crystal, space group, case, method, remark, result, measured
monoclinic Cd7SeSTe5, Cm, -, DFT (r2SCAN), -, atomic volume 32.7 Å³/atom, -
monoclinic Ge3Sn, Cm, -, PET-OMAD-S (machine-learned potential), -, heat of formation 0.04 eV/atom, -
CsCl-type RuSi, Pm-3m, +1.2% shear strain between [001] and [110], DFT (PBEsol), -, mean nearest-neighbour (NN) spacing 2.506 Å; shortest Si nearest-neighbour distance 2.506 Å; maximum first-shell Si–neighbour separation r_max 2.535 Å, -
orthorhombic YbSi, Cmcm, +3% biaxial strain in the (100) plane, DFT (r2SCAN), -, atomic volume 23.8 Å³/atom, -
rhombohedral PtCo3SiS2, R-3m, -, DFT (PBEsol), -, unit cell dimension a 4.866 Å; c-axis lattice parameter 13.45 Å; theoretical density 8.380 g/cc; mean nearest-neighbour (NN) spacing 2.263 Å; shortest Co nearest-neighbour distance 2.153 Å; maximum first-shell Co–neighbour separation r_max 2.153 Å, -
cubic MnS2, Pa-3, spins alternating (001) planes, DFT (LDA), doubtful: it includes the strain energy of another functional's geometry, energy referenced to the solution from a ferromagnetic initial guess 17.75 meV per Mn atom, -
monoclinic AgAlW2O8, P2/c, -, DFT (r2SCAN), -, atomic volume 11.5 Å³/atom, -
orthorhombic tridymite (SiO2), C222_1, +0.75% uniaxial strain along [100], non-SCC DFTB (tight binding), -, atomic volume 14.1 Å³/atom, unstrained SiO2 (C2221): volume 15.08 Å³/atom (diffraction)
tetragonal Sr2ZrRuO6, I4/m, at 1.5 GPa, DFT (PBEsol), -, unit cell dimension a 5.618 Å; c-axis lattice parameter 8.058 Å; theoretical density 6.053 g/cc; mean nearest-neighbour (NN) spacing 2.105 Å; shortest Zr nearest-neighbour distance 2.060 Å; maximum first-shell Zr–neighbour separation r_max 2.061 Å, -
YSi2TaO8, I-4m2, -1% uniaxial strain along [100], DFT (PBE), -, c-axis lattice parameter 6.003 Å; theoretical density 5.603 g/cc; mean nearest-neighbour (NN) spacing 1.727 Å; shortest Ta nearest-neighbour distance 2.090 Å; maximum first-shell Ta–neighbour separation r_max 2.194 Å; avg. transverse strain ε_T 0.164 %, -
orthorhombic YNbO4, Imm2, -, SevenNet-l3i5 (machine-learned potential), -, atomic volume 22.6 Å³/atom, YNbO4 (C2/c): volume 12.22 Å³/atom (diffraction)
orthorhombic TaNbCN, Pmm2, "+2% uniaxial strain along [010], other dimensions held", PET-OMat-S (machine-learned potential), -, total energy per atom referenced to zero strain 10.05 meV/atom; uniaxial stress σ (positive in tension) 13.78 GPa, -
monoclinic ScInN2, C2, -, DFT (PBE), -, unit cell dimension a 5.665 Å; b-axis lattice constant 9.751 Å; c-axis lattice parameter 5.665 Å; theoretical density 6.348 g/cc; mean nearest-neighbour (NN) spacing 2.263 Å; conventional unit cell angle β 109.6 degrees, -
Ga2InP2As, Imm2, -, PET-OMat-S (machine-learned potential), -, atomic volume 23.5 Å³/atom, -
Sc2AlInN4, Cmmm, -, DFT (PBEsol), -, calculated energy band gap 0.83 eV, -
cubic HfS2, Fm-3m, -, PW91, -, atomic volume 20.1 Å³/atom, -
ZnTe, -, -, DFT (PBEsol), -, compression modulus 51 GPa, bulk modulus 51 GPa (zincblende)
BSb, P63mc, -, AM05, -, θ_D from the mean sound velocity 470.9 K, -
trigonal GeC5, P3m1, -1.2% biaxial strain in the (0001) plane, PET-OMat-S (machine-learned potential), -, atomic volume 7.6 Å³/atom, -
simple cubic Sn, -, -, PW91, -, atomic volume 29.9 Å³/atom, Sn (I41/amd): volume 27.05 Å³/atom (diffraction)
tetragonal La2AlFeO6, P4/mmm, -, LDA+U, -, calculated energy band gap 0.00 eV, -
CoAl, Pmm2, started as Pmm2, DFT (PBE), -, magnetic moment per atom 0.41 Bohr magnetons per atom, -
tetragonal Al3NAs2, I-4m2, -, PET-OMat-S (machine-learned potential), -, elastic stiffness coefficient c44 69.19 GPa; ν (Hill average) 0.249; Vickers hardness predicted by an empirical model 8.275 GPa; polycrystalline longitudinal sound velocity 6.630 km s⁻¹; aggregate shear-wave velocity V_S 3.834 km s⁻¹; θ_D from the mean sound velocity 481.9 K, -
InTe, -, "freestanding sheet, +1% biaxial strain in its plane", DFT (PBE), -, E_vac − E_CBM 4.19 eV, -
hexagonal WReSe4, P-6m2, -, DFT (LDA), -, "near-Fermi-level density of states (DOS, window half-width ≈ 0.2 eV) 0.581 states/eV per atom; maximum local spin moment 0.000 Bohr magnetons", -
monoclinic HfZrSe4, P2_1/m, -, HSE06@PBE, -, calculated energy band gap 1.63 eV, -
orthorhombic La2YNbO7, Ama2, -, DFT (LDA), -, calculated direct band gap 3.070 eV, -
orthorhombic Ba3Ti2SnO9, Cmmm, -1% biaxial strain in the (001) plane, MACE-MPA-0 (machine-learned potential), -, total energy per atom referenced to zero strain 2.567 meV/atom; direction-averaged in-plane stress σ_ip (positive for tension) -3.102 GPa, -
trigonal Sc2GeSb2S7, P-3m1, -, vdW-DF-C09, doubtful, effective mass of electrons 0.47 mₑ, -
rhombohedral BiSbTe3, R3m, -, r²SCAN+rVV10, -, calculated direct band gap 0.224 eV, -
tetragonal KLaSn2O6, P4/mmm, +0.8% biaxial strain in the (001) plane, MACE-MPA-0 (machine-learned potential), -, total energy per atom referenced to zero strain 1.533 meV/atom; direction-averaged in-plane stress σ_ip (positive for tension) 2.193 GPa, -
Al2NP, R3m, Pm order with 50% unlike pairs, r²SCAN+D3(BJ), -, atomic volume 14.8 Å³/atom, -